Calculated properties

DFT (r2SCAN) run on La4ScGa3O12 (P-1) finished: elastic Debye temperature θ_D = 516.1 K
M11 run on TeO2 (P42/mbc) finished: calculated minimum direct band gap = 10.39 eV; vs observed: TeO2 (alpha-TeO2 (paratellurite), P41212): smallest direct gap 3.79 eV (powder, diffuse reflectance spectroscopy)